Calculated properties

Calculations on K$_{3}$Hg$_{2}$In$_{3}$O$_{8}$ (P$\bar{1}$, triclinic) with hybrid DFT (HSE06) yield a calculated least direct gap of 3.02 eV.
With hybrid DFT (HSE06), we obtain for ZrTiN$_{2}$Cl$_{2}$ (P2$_{1}$/m, monoclinic) a calculated band gap of 2.18 eV.
With DFT (r2SCAN), we obtain for BeTi(PO$_{4}$)$_{2}$ (C2, monoclinic) a net magnetic moment of 0.00 μB per atom.
Calculations on double perovskite Ba$_{2}$NiMoO$_{6}$ with r2SCAN+U yield a density of 6.64 g/cm³ and an energy above competing phases of -23 meV/atom.
Calculations on Na3UF8 (I4/mmm) with r2SCAN+U yield a density of 4.83 g/cm³ and an energy above competing phases of -31 meV/atom.
With DFT (r2SCAN), we obtain for RuPdSb6 (C2/m) a formation energy of -0.28 eV per atom.
Calculations on Sr2AlSbO6 (R-3) with DFT (r2SCAN) yield a formation energy of -2.79 eV per atom.
With r2SCAN+D4, we obtain for As$_{2}$O$_{3}$ (Fdd2, orthorhombic) a density of 3.92 g/cm³. Measurements on As2O3 (amorphous) find a density of 3738 kg/m³ (298 K).
Calculations on PbTi$_{2}$O$_{5}$ (Ima2, orthorhombic) with DFT (r2SCAN) yield a net magnetic moment of 0.00 μB per atom.
Calculations on EuBiSe2F (P4/nmm) with DFT (r2SCAN) yield a formation energy of -1.94 eV per atom.
With r2SCAN+U, we obtain for SrCoMnThO6 (P-1) a density of 7.46 g/cm³ and an energy above competing phases of 28 meV/atom.
With DFT-PBE, we obtain for NaLi2Si (F-43m) a density of 1.46 g/cm³, an energy above competing phases of 219 meV/atom, a cohesive energy of 2.19 eV/atom and a states at Fermi level of 0.47 per eV per atom.
Calculations on Ba$_{2}$MgB$_{6}$O$_{12}$ (R$\bar{3}$m, rhombohedral) with G0W0 with the Bethe-Salpeter equation (from r2SCAN) (remark: estimated for the indirect exciton, with the direct one at 7.69 eV) yield a calculated optical gap by G0W0 and the Bethe-Salpeter equation of 7.43 eV. As measured, Ba2MgB6O12 (R-3) has an optical gap of 6.97 eV (single crystal, UV transmission cut-off).
With r2SCAN+rVV10, we obtain for Bi$_{25}$O$_{24}$Cl$_{27}$ (P1, triclinic) a density of 6.83 g/cm³, an energy above competing phases of 22 meV/atom and a cohesive energy of 3.67 eV/atom.
Calculations on CuBe$_{2}$GaS$_{4}$ (Pmn2$_{1}$, orthorhombic) with DFT-PBE yield a volume of 16.7 Å³ per atom.
Calculations on Co3FeO4 (P21) with r2SCAN+U yield a net magnetic moment of 0.12 μB per atom.
Calculations on La2NiRhO6 (P21/c) with hybrid DFT (HSE06) yield a calculated band gap of 1.67 eV.
With DFT (r2SCAN), we obtain for RePt$_{3}$ (R$\bar{3}$m, rhombohedral) a density of 21.26 g/cm³, a cohesive energy of 6.23 eV/atom and a states at Fermi level of 1.041 per eV per atom.
Calculations on NbOCl$_{2}$ (C2, monoclinic) with DFT-PBE yield a volume of 24.4 Å³ per atom.
Calculations on Mo$_{7}$(PO$_{4}$)$_{2}$(P$_{2}$O$_{7}$)$_{5}$ (C2/m, monoclinic) with r2SCAN+U yield a volume of 13.3 Å³ per atom.
With hybrid DFT (HSE06), we obtain for Ag$_{2}$SnTe$_{3}$ (C2/m, monoclinic) a calculated band gap of 0.00 eV. Measurements on Ag2SnTe3 (phase not stated) find a band gap of 0.08 eV (electrical).
With DFT (r2SCAN), we obtain for BaS2O7 (P2/c) a formation energy of -1.92 eV per atom.
With r2SCAN+rVV10, we obtain for ZrCu$_{2}$P$_{2}$ (P$\bar{3}$m1, trigonal) a volume of 15.3 Å³ per atom.
Calculations on CuCl$_{2}$ (C2/c, monoclinic) with r2SCAN+rVV10 yield a largest atomic moment of 0.58 μB, a magnetisation of 0.00 T and a lead of parallel spins over the best other order of -2 meV per magnetic atom. As measured, CuCl2 (monoclinic layered, C2/m) has an ordered moment of 0.5 μB (for Cu, 2 K, neutron powder diffraction).